Calculated properties

| compound | space group | system | theory | remark | result | expt. |
|---|---|---|---|---|---|---|
| tetragonal Zn₃SeTe₂ | #119 | - | DFT-PBEsol | - | unit-cell parameter a 4.195 Å; c-axis lattice parameter 17.71 Å | - |
| PdNiGaAs | Pmn21 | - | r²SCAN+rVV10 | doubtful: it includes the strain energy of another functional's geometry | formation energy from the elements -0.41 eV/atom | - |
| tetragonal strontium magnesium tungstate | - | neutral magnesium monovacancy, 40-atom supercell | hybrid DFT (HSE06) | - | computed max. energy gap near EF 3.755 eV; computed ε(lowest unoccupied) − ε(highest occupied) 0.000 eV; net spin magnetic moment per cell 2 μB; highest spin magnetic moment among all atomic sites 0.318 μB | undoped Sr2MgWO6 (I4/m): optical gap 3.6 eV (at room temperature, from the onset of optical absorption) |
| 6H-ZnS | P63mc | (10-10) surface, 7.6 Å film | DFT-PBEsol | - | conduction band minimum below the vacuum level 4.14 eV | ZnS (zincblende, F-43m): electron affinity 3.9 eV |